crystal	space group	case	functional	remark	result	measured
CdHgSSe	P3m1, no. 156	-2.4% biaxial strain in the (0001) plane	PBEsol	-	strain-induced change in total energy 8.668 meV/atom; average of the two in-plane principal stresses (tension taken as positive) -2.082 GPa	-
LuGaAl₂O₆	P4/mmm, no. 123	-	TM	-	volume per atom 9.7 A^3/atom	-
Re₄Se₅Te₃	P3m1, no. 156	-	vdW-DF2	-	mean density of states in a window of roughly ±0.4 eV centred on E_F 0.828 states/eV per atom	-
Ir₂AgRh₃Ni₂Al₈	Amm2, no. 38	-	MACE-MPA-0 (machine-learned potential)	-	formation energy from the elements -0.79 eV/atom	-
InSiP	R3m, no. 160	-	PBEsol	-	calculated lowest direct bandgap 0.782 eV	-
CuAuBi2Te6	Cm	+2.4% uniaxial strain along [001]	HSE06	-	maximum first-shell Cu–neighbour separation r_max 2.637 Å; mean transverse normal strain -0.759 %	-
Sr₂SH₂	P3̄m1, no. 164	-	TPSS	-	conduction-band effective mass 0.61 m_0	-
Cd₄ZnO₅	I4, no. 79	-	PBEsol	-	formation energy from the elements -1.11 eV/atom	-
FeAg2ZnO4	P2/m	spins parallel	PBEsol	-	net magnetization 0.25 μB/atom	-
AgBiSb₂Te₄	Pmmm, no. 47	-	PBEsol	-	volume per atom 29.2 A^3/atom	-
BaO₆Br₂	C2/c, no. 15	-	PBEsol	-	formation energy from the elements -0.83 eV/atom	formation enthalpy = -752.7 kJ/mol (compiled standard thermochemical table)
CaCoNiPb₂	P4₂/mmc, no. 131	-	MACE-MPA-0 (machine-learned potential)	without LO-TO splitting	highest Γ-point phonon frequency 186 cm^-1	-